Ag3VS3Se (R3m)
functional: PET-OMat-S (machine-learned potential)
V/N: 28.0 Å3/atom

Li6YLuAs4 (C2/m)
functional: HSE06
V/N: 17.1 Å3/atom

GaB4P4Sb (I-4)
functional: r²SCAN+rVV10+SOC
V/N: 14.2 Å3/atom

Ta2C (R-3m)
functional: PET-OMAD-S (machine-learned potential)
V/N: 13.8 Å3/atom
experiment: Ta2C (P-3m1): volume 13.77 Å³/atom (293 K, diffraction)

Al7As2Sb5 (R3m), +1% uniaxial strain along [11-20]
functional: PBEsol
V/N: 27.4 Å3/atom

Sr3AsSb (Pmmn)
functional: rev-vdW-DF2
V/N: 35.9 Å3/atom

ZrPtCuAl (F-43m)
functional: HISS
V/N: 15.8 Å3/atom

CdZnSeTe (P3m1)
functional: HSE06
V/N: 29.0 Å3/atom

Ba2RuH6 (Fm-3m)
functional: PBEsol
V/N: 14.0 Å3/atom

ordered Si0.5Ge0.1Sn0.4 (I-4m2)
functional: HSE06
V/N: 25.9 Å3/atom

In3AlAs2Sb2 (Cmm2)
functional: PBEsol+D3(BJ)
V/N: 28.9 Å3/atom

Y2ScInN4 (Pmmm)
functional: r²SCAN+SOC
V/N: 13.4 Å3/atom

NaTlSe2S (Cm)
functional: rSCAN
V/N: 28.3 Å3/atom

Ca3Cd2Sb4 (C2/m)
functional: LDA
V/N: 26.5 Å3/atom

Y8Si5C (I-4), (001) biaxial strain, ε = +1.2%
functional: PET-OMat-S (machine-learned potential)
V/N: 23.7 Å3/atom

BaCaIr2Ge6 (Amm2), pressurized to 3 GPa
functional: HSE06
V/N: 19.7 Å3/atom

YPd2Al3 (P6/mmm)
functional: HSE06
V/N: 17.5 Å3/atom

CdHg2Zn2S5 (R3m)
functional: PBEsol
V/N: 22.6 Å3/atom

In6PAs2Sb3 (P3m1)
functional: PET-MAD-S 1.6 (machine-learned potential)
V/N: 31.1 Å3/atom

Cr2Co (Fd-3m), (111) biaxial strain, ε = -1.5%
functional: MEAM (force field)
V/N: 12.4 Å3/atom

ordered CdSe0.5S0.5 (Cmmm)
functional: r²SCAN+D4
V/N: 28.1 Å3/atom

BeCu2SnTe4 (I-4), -0.8% [100] uniaxial strain
functional: HISS
V/N: 26.9 Å3/atom

Cu2CdSiS2Se2 (Fmm2)
functional: r2SCAN
V/N: 20.7 Å3/atom

Bi4As2Se3S (Cm)
functional: SevenNet-l3i5 (machine-learned potential)
V/N: 29.2 Å3/atom